First-principles data

Crystal, Symmetry, Case, lab value, Method, Remark, Result
NpSO5, -, "sheet, +3.6% biaxial strain in its plane", -, PBEsol+U, -, maximum local spin moment 0.784 μ_B
NpO2F2, No. 166, +1% uniaxial strain along [11-20], -, rVV10+SOC, -, maximum local spin moment 0.847 μ_B; highest atom-resolved orbital moment mL in absolute value 0.574 μ_B
VSn2PtS8, No. 164, spins ferromagnetic, -, TM, -, maximum local spin moment 1.193 μ_B
InCrFCl2, No. 123, spins parallel, -, LDA, -, maximum local spin moment 2.944 μ_B
ZnMn2TiO6, R3, -, -, r²SCAN, -, maximum local spin moment 4.144 μ_B
Gd2CN2O2, No. 164, on the lattice of Nd2CN2O2, -, HSE06, -, maximum local spin moment 6.848 μ_B
H4MnO2Cl2, C2/m, -, -, LDA, not the ground state, maximum local spin moment 4.331 μ_B
ordered MnClBr0.5I0.5, No. 8, spins up-up-down, -, LDA, -, maximum local spin moment 4.402 μ_B; energy difference ΔE with respect to the FM-initialised solution -24.61 meV per Mn atom
KMnBiCl6, P312, spins ferromagnetic, -, LAK, -, maximum local spin moment 4.541 μ_B
SrYFe2O5, P4/mmm, -, -, HISS, -, maximum local spin moment 3.983 μ_B
NiCr2SnO6, No. 146, +1.5% biaxial strain in the (11-20) plane, -, AK13, -, maximum local spin moment 3.002 μ_B
MnGa2Se4, I-4, spins up-down-up-down, "MnGa2Se4 (I-4): ordered moment = 4.8 μB (for Mn, neutron powder diffraction at 4.2 and 3 K)", SOGGA, -, maximum local spin moment 4.155 μ_B; energy difference ΔE with respect to the FM-initialised solution -12.56 meV per Mn atom